Simulation summary

According to DFT (PBEsol), Al3PAsSb in Cm has a lattice parameter a of 13.51 Å, a unit cell dimension b of 4.075 Å and a unit cell dimension c of 5.754 Å.
At the MACE-MPA-0 (machine-learned potential) level, a neutral V_O center in wurtzite beryllium oxide in P63mc (36-atom cell, Be-rich) shows a formation energy E_f of 2.20 eV.
At the r2SCAN meta-GGA level, an As_Se center in cadmium chromium selenide in I41/amd (1 in 16) shows a total spin moment ms of the cell of 23.02 μ_B and a max. atomic spin moment ms of 3.171 μ_B.
At the DFT (PBE) level, Rb2TeCl6 in Fm-3m shows an average high-frequency dielectric constant of 3.713, a directionally averaged long-wavelength refractive index of 1.927 and an extraordinary minus ordinary refractive index of 0.000. Experiment gives it a refractive index of 1.867 (powder, at 589 nm, grain immersion in white light).
According to HSE06+D3(BJ), a neutral C vacancy in a sheet of GeC (32-atom cell) has a computed highest occupied to lowest unoccupied eigenvalue gap of 0.765 eV and a max. atomic spin moment ms of 0.280 μ_B.
At the DFT-LDA level, the Pb2SSe(100) surface in P4/nmm (6.4 Å film) shows an IP of 4.90 eV.
According to DFT (PBEsol), a neutral V_Ti center in ZrTiN2 in P-6m2 (36-atom cell) has a N(E) within ~0.4 eV of EF of 0.309 states/eV per atom.
According to PBEsol+SOC, the fluorite-type platinum dialuminide(111) surface in Fm-3m (6.8 Å film) has a workfunction of 4.21 eV.
At the DFT (PBEsol) level, α-manganese arsenide in P63/mmc shows a magnetization M of 1.39 μ_B/atom. In the lab, it shows a saturation moment per atom of 1.7 μB (NiAs type, extrapolated to 0 K, magnetization).
At the DFT (PBE) level, an As_Se center (next to 3 Co and 1 Cu) in CuCo4AlSe8 in F-43m (12.5% As) (remark: doubtful) shows a total spin moment ms of the cell of 0.320 μ_B and a max. atomic spin moment ms of 0.059 μ_B.
At the r2SCAN meta-GGA level, a Sr_K center in buetschliite (K2CaC2O6) (1 in 8) shows a total spin moment ms of the cell of 1 μ_B and a max. atomic spin moment ms of 0.118 μ_B.
According to DFT (PBEsol), the CuAu-type MgIn(110) surface (6.9 Å film) has a N(E) within ~0.2 eV of EF of 0.608 states/eV per atom.
According to PET-MAD-S 1.6 (machine-learned potential), the (10-10) surface of Al6As5P in P31m (12.0 Å film) has a surface energy γ of 0.78 J m-2.
At the r2SCAN meta-GGA level, a two-dimensional crystal of cobalt ditelluride in P-3m1 (3 layers) shows a workfunction of 5.14 eV.
At the r2SCAN meta-GGA level, a two-dimensional crystal of Ge4SSeTe2 in Pm (1 layer) (remark: doubtful: it includes the strain energy of another functional's geometry) shows a heat of formation of -0.06 eV atom⁻¹.
According to DFT (PBEsol), a S_As center (next to 2 Cd and 2 Sb) in Cd2SbTaAs4 in Pmm2 (1 in 16) has a computed highest occupied to lowest unoccupied eigenvalue gap of 0.000 eV.
According to DFT (PBE), ScBiO2Se in Cmcm has a heat of formation of -1.87 eV atom⁻¹.
According to DFT (PBEsol), the (11-20) surface of MnCoGe in P63/mmc (6.0 Å film) has a magnetization M of 1.20 μ_B/atom.
At the PBE+D3(BJ) level, a neutral Sn_Se center in a sheet of tin diselenide (under +0.5% of biaxial strain in its plane, 36-atom cell, Se-rich) (remark: doubtful: it includes the strain energy of another functional's geometry) shows a formation energy E_f of 1.76 eV.
At the PET-OMAD-S (machine-learned potential) level, Au3Cu3In2Sn in P3m1 shows a heat of formation of 0.02 eV atom⁻¹.
At the SevenNet-0 (machine-learned potential) level, the (101) surface of LuBa2Cu3O6 in P4/mmm (10.9 Å film) shows a surface energy γ of 0.75 J m-2.
At the PBE+D3(BJ) level, BiNbS2Se2 in Pm (remark: doubtful: the gap is so narrow that the bands may be crossed or inverted) shows a computed VBM–CBM gap of 0.10 eV.
According to DFT (PBEsol), a (110) film of CoFe (about 12 Å thick, with Ru for the outermost Fe) has a workfunction of 5.01 eV.
According to DFT (PBE), the Ge3Si(11-20) surface in P3m1 (10.0 Å film, hydrogen-capped) has an IP of 4.57 eV.
According to DFT (PBEsol), a Ge_Ga center in CuPt-ordered GaAlAs2 (1 in 7) has a lattice parameter a of 4.024 Å, a unit cell dimension c of 19.71 Å, a mean distance between the dopant and its 4 nearest neighbours of 2.510 Å and a relative change in volume per atom of 0.890 %.
At the MS2 level, SnBiSbTe4 in R3m (remark: doubtful: the gap is so narrow that the bands may be inverted) shows a directional harmonic mean hole mass ⟨1/mh*⟩⁻¹ of 0.068 m_0.
According to HSE06@PBE, the GeSiO4(001) surface in P-421m (11.2 Å film) has an IP of 7.80 eV.
According to SevenNet-0+D3(BJ) (machine-learned potential), a sheet of 3R-MoS2 in R3m (4 layers) has an energy of cleavage of 0.51 J m-2.
At the DFT (PBEsol) level, As substituting for Sb in La2Sb in I4/mmm (1 in 10) shows a N(E) within ~0.4 eV of EF of 1.155 states/eV per atom.
At the DFT (PBEsol) level, the (100) surface of RuFe2 in Fmmm (5.7 Å film) shows a magnetization M of 1.79 μ_B/atom.
At the PBE+D3(BJ) level, a two-dimensional crystal of Bi2Sb4Se3Te6 in C2/m (2 layers) shows an IP of 4.86 eV.
According to DFT (PBEsol), the Sn2SSe(11-20) surface in R-3m (6.2 Å film) has a surface energy γ of 0.55 J m-2.